First-principles data

Ge₄STe₃ (Pm) by WC (remark: doubtful: it includes the strain energy of another functional's geometry) => enthalpy of formation -0.1 eV atom⁻¹
Pt₅CoGeSi₅ (Pm) by DFT (PBE) => average nearest-neighbor distance at the 6-coordinate Co site 2.405 angstrom
Ge4C (C2/m) by GFN1-xTB (tight binding) => G_Hill 38.94 GPa, Young's modulus E in the Hill approximation 101.7 GPa
AlScIn₂N₄ (P3m1) by SevenNet-0 (machine-learned potential) => bulk modulus B0 138 GPa
Al₄InP₅ (R3m), -3% uniaxial strain along [0001], other dimensions held by GFN1-xTB (tight binding) => strain energy 8.660 meV per atom, applied uniaxial stress (σ > 0 for tension) -4.200 GPa
YGa2Al3N6 (Cm) by DFT (PBEsol) => crystallographic density Dx 4.588 g/cc, average distance from each atom to its closest neighbor 1.930 angstrom, lattice parameter a 11.86 angstrom, length of lattice vector b 3.236 angstrom, cell parameter along the c axis 7.653 angstrom, β (conventional cell) 104.1 deg
GeSb₂SeTe₃, 2D slab, +0.5% uniaxial strain along a shortest lattice vector by DFT-LDA (remark: doubtful: the gap is so narrow that the bands may be inverted) => average electron effective mass 0.10 m0
SnSi₅C₄Ge₂ (P3m1), +3% biaxial strain in the (10-10) plane, other dimensions held by PBE+D3(BJ) => calculated VBM–CBM gap 0.0 eV
GaInSc₂S₆ (Cm) by DFT-LDA => minimum optical phonon frequency ω_min at the Γ point (imaginary modes negative) 61.51 1/cm
Mo4CoPtNi2 (P4/mmm) by DFT (PBEsol) => electronic DOS in a window of about ±0.2 eV centered on the Fermi energy 0.808 states/eV per atom, degree of spin polarisation around EF 4.19 %, highest spin magnetic moment among all atomic sites 0.759 μB
FeCd₂AgTe₄ (Cm), +3% biaxial strain in the (001) plane by DFT (PBE) => lattice parameter a 15.51 angstrom, length of lattice vector b 4.652 angstrom, cell parameter along the c axis 7.615 angstrom, crystallographic density Dx 5.545 g/cc, average distance from each atom to its closest neighbor 2.723 angstrom, minimum distance from Te to its nearest neighbors 2.583 angstrom
WHfSbP (Imm2), +1.2% biaxial strain in the (001) plane by DFT (PBE) => electronic DOS in a window of about ±0.2 eV centered on the Fermi energy 0.168 states/eV per atom, strain energy 4.453 meV per atom, ⟨σ∥⟩ (tension positive) 3.119 GPa
HgCdSe₂ (P3m1) by DFT-LDA (remark: doubtful: it includes the strain energy of another functional's geometry) => enthalpy of formation -0.3 eV atom⁻¹
ScInCu₂O₄ (P3̄m1) by DFT (r2SCAN) => minimum optical phonon frequency ω_min at the Γ point (imaginary modes negative) 45.07 1/cm
SnSe₂, 2D slab by DFT (r2SCAN) => VBM depth below vacuum 6.4 eV
CoPd (Pm-3m), on the lattice of CoFe by EAM (force field) => bulk modulus B0 362 GPa
YAgO2 (P63/mmc), +3.6% biaxial strain in the (0001) plane, other dimensions held by DFT (PBE) => static dielectric constant 13
Zn₂CdO₃ (P6₃mc), +1.6% uniaxial strain along [0001] by DFT (r2SCAN) => calculated VBM–CBM gap 0.5 eV
trigonal Te, +1.6% uniaxial strain along [1-100], other dimensions held by DFT (PBEsol) => strain energy 1.192 meV per atom, applied uniaxial stress (σ > 0 for tension) 0.761 GPa
NiCo₈Fe₂Mn (Cmm2), -2.4% biaxial strain in the (001) plane by DFT (PBE) => lattice parameter a 3.458 angstrom, length of lattice vector b 10.37 angstrom, cell parameter along the c axis 7.334 angstrom, crystallographic density Dx 8.797 g/cc, average distance from each atom to its closest neighbor 2.435 angstrom, minimum distance from Mn to its nearest neighbors 2.472 angstrom
GeBiTe₂ (C2/m) by PW91 (remark: doubtful: it includes the strain energy of another functional's geometry) => enthalpy of formation 0.0 eV atom⁻¹
Ge2Si (C2/m), +0.5% biaxial strain in the (001) plane by DFT (PBEsol) => strain energy 0.528 meV per atom, ⟨σ∥⟩ (tension positive) 0.785 GPa
Pt5InAs (P4/mmm) by PET-OMat-S (machine-learned potential) => enthalpy of formation -0.3 eV atom⁻¹
orthorhombic GeS (Pnma) by rev-vdW-DF2 => lattice parameter a 10.57 angstrom, length of lattice vector b 3.686 angstrom, cell parameter along the c axis 4.277 angstrom, crystallographic density Dx 4.174 g/cc, average distance from each atom to its closest neighbor 2.460 angstrom; vs observed: a = 10.44, b = 3.65, c = 4.3 Å (diffraction, on the paper's own axes), density = 4.24 g/cm³ (single crystal, 298 K)